Na<sub>5</sub>Np<sub>3</sub>O<sub>12</sub> in P-62m, no. 189 / r2SCAN+U / cell volume per atom 14 A^3/atom
LuNiZn<sub>4</sub> in P-6m2, no. 187 / DFT-r2SCAN / cell volume per atom 15 A^3/atom
SrRuGa2 in R-3m / DFT-r2SCAN / cell volume per atom 22 A^3/atom
Pt6In2H in Fm-3m / DFT-r2SCAN / cell volume per atom 15 A^3/atom
Sc2CrSbO8 in Cmmm / r2SCAN+U / cell volume per atom 11 A^3/atom
Ag2ICl6 in C2/c / r2SCAN+rVV10 / cell volume per atom 28 A^3/atom
FeAl<sub>2</sub>(PO<sub>4</sub>)<sub>3</sub> in P1, no. 1 / r2SCAN+U / cell volume per atom 15 A^3/atom
LuCd<sub>3</sub> in Cmcm, no. 63 / DFT-r2SCAN / cell volume per atom 22 A^3/atom; vs experiment: volume 22.39 Å³/atom (diffraction)
La<sub>6</sub>CSe<sub>5</sub> in C2/m, no. 12 / r2SCAN+rVV10 / cell volume per atom 27 A^3/atom
CaNi<sub>4</sub>Al<sub>8</sub> in I4/mmm, no. 139 / DFT-r2SCAN / cell volume per atom 14 A^3/atom
BaLa<sub>2</sub>Ir in R3m, no. 160 / DFT-r2SCAN / cell volume per atom 41 A^3/atom
NaFe<sub>2</sub>F<sub>6</sub> in P4<sub>2</sub>nm, no. 102 / r2SCAN+U / cell volume per atom 12 A^3/atom